[LDA (VWN)] NiAs-type IrSn (P63/mmc), under biaxial strain of -1.5% in the (11-20) plane: density of states within about 0.2 eV of the Fermi level = 0.419 states/eV per atom, mean Fermi velocity = 7.338 10⁵ m/s
[r2SCAN+rVV10] orthorhombic PbGeO3 (lead metagermanate) (Pmmn): energy of formation = -1.41 eV per atom
[DFT-PBEsol] triple perovskite barium nickel niobate: largest spin moment on one atom = 1.559 μB [measured: ordered moment = 1.81 μB (for Ni, 2 K, neutron powder diffraction)]
[LDA (VWN)] rhombohedral Fe3 Hf1 P2 Ti1 (R3m): theoretical smallest direct gap = 0.878 eV
[rVV10] CIN (R3m), at 4 GPa: volume = 20.3 Å³ per atom
[DFT-PBEsol] monoclinic Ag4 Ga4 S1 Se1 Te6 (Pm): volume = 22.5 Å³ per atom
[optB88-vdW] hexagonal Se1 Ti2 (P63/mmc): volume = 17.8 Å³ per atom [measured: Se1 Ti2 (Pnnm): volume = 16.46 Å³/atom (diffraction)]
[MEAM (force field)] trigonal Fe7 Mn3 (P3m1): lowest optical phonon at the zone centre (negative if imaginary) = 31.96 cm⁻¹
[BEEF-vdW] orthorhombic Ni3 Se4 Tl2 (Fmmm) (remark: without LO-TO splitting): top optical phonon = 278 cm⁻¹
[DFT (r2SCAN)] orthorhombic Fe3 Mn1 Pd1 Pt5 (Pmm2) (remark: not the ground state): energy of formation = -0.36 eV per atom
[TM] tetragonal Au2 La1 Li2 (I4/mmm), under biaxial strain of +0.8% in the (001) plane: density of states within about 0.2 eV of the Fermi level = 0.470 states/eV per atom, energy relative to the unstrained cell = 0.528 meV/atom, mean in-plane stress, positive in tension = 0.684 GPa
[HSE12s+SOC] orthorhombic As4 Ru1 (C2221): theoretical band gap = 1.15 eV
[TASK] Hf2Sn3S4Se6 (P3m1), +0.75% biaxial strain in the (0001) plane: hole mass (harmonic mean over directions) = 0.348 m_e
[MS-B86bl] rhombohedral Li1 O6 Pb2 Sc1 (R3): theoretical smallest direct gap = 1.371 eV
[r2SCAN+SOC] monoclinic Ge3 Hf1 Nb2 Si3 (C2): volume = 15.8 Å³ per atom
[WC] Mn2PdNiSb2 (R3m): density of states within about 0.2 eV of the Fermi level = 0.262 states/eV per atom, spin polarisation near the Fermi level = 82.25 %, largest spin moment on one atom = 3.702 μB